Calculated properties

| crystal | space group | system | theory | remark | result | expt. |
|---|---|---|---|---|---|---|
| θ-MnN | I4/mmm | - | optPBE-vdW | - | density of states within about 0.4 eV of the Fermi level 0.497 states/eV per atom; largest spin moment on one atom 3.091 μB | MnN (theta-MnN, tetragonally distorted NaCl type, I4/mmm): ordered moment 3.3 μB (for Mn, 300 K, neutron powder diffraction) |
| cadmium tin sulfide CdSnS₂ | No. 186 | - | PBE0 | - | theoretical smallest direct gap 2.716 eV | - |
| lanthanum cadmium silicide LaCdSi | No. 63 | - | HSE | - | volume 25.0 Å³ per atom | - |
| Cu7Ge | Fm-3m | - | HSE | - | shear modulus (Hill average) 53.95 GPa; Young's modulus (Hill average) 141.9 GPa; elastic constant C11 164.9 GPa; elastic constant C12 109.5 GPa; elastic constant C44 84.09 GPa; Poisson's ratio (Hill average) 0.315 | - |
| CaYCuGa intermetallic | No. 216 | - | WC | - | theoretical band gap 0.00 eV | - |
| Bi2Te2SeS | P-1 | - | r²SCAN | - | bulk modulus 25 GPa | - |
| barium copper phosphide BaCu₂P₂ | No. 129 | - | GGA-PBEsol | - | bulk modulus 89 GPa | - |
| W₃NbRh₂ intermetallic | No. 42 | - | GGA-PBEsol | - | volume 15.8 Å³ per atom | - |
| Ti3GaC | Pm-3m | - | PET-OMAD-S (machine-learned potential) | - | volume 14.0 Å³ per atom | - |
| Ba4SrTe5 | R-3m | +3.6% uniaxial strain along [0001] | HSE | - | mean transverse strain -1.102 % | - |
| alpha-tin | - | - | r²SCAN | without LO-TO splitting | highest zone-center phonon frequency 189 cm⁻¹ | Sn (diamond cubic (alpha-Sn), Fd-3m): highest zone-centre phonon 198 cm⁻¹ (film, 300 K, Raman spectroscopy) |
| GdLaO2 | C2/m | - | GGA-PBEsol | - | volume 15.3 Å³ per atom | - |
| HfTi2InB | P4/mmm | - | HSE | - | theoretical band gap 0.00 eV | - |
| calcium manganese phosphide CaMn₂P₂ | No. 164 | under uniaxial strain of +1.5% in the [0001] direction | TPSS | - | net magnetic moment 0.85 μB per atom | - |
| B8 barium oxide | - | under uniaxial strain of -2.4% in the [11̄00] direction | B3LYP | without LO-TO splitting | highest zone-center phonon frequency 430 cm⁻¹ | unstrained BaO (Fm-3m): highest zone-centre phonon 146 cm⁻¹ (infrared TO mode) |
| Ta2Si | P-3m1 | -3% biaxial strain in the (10-10) plane, other dimensions held | r²SCAN | without LO-TO splitting | highest zone-center phonon frequency 470 cm⁻¹ | - |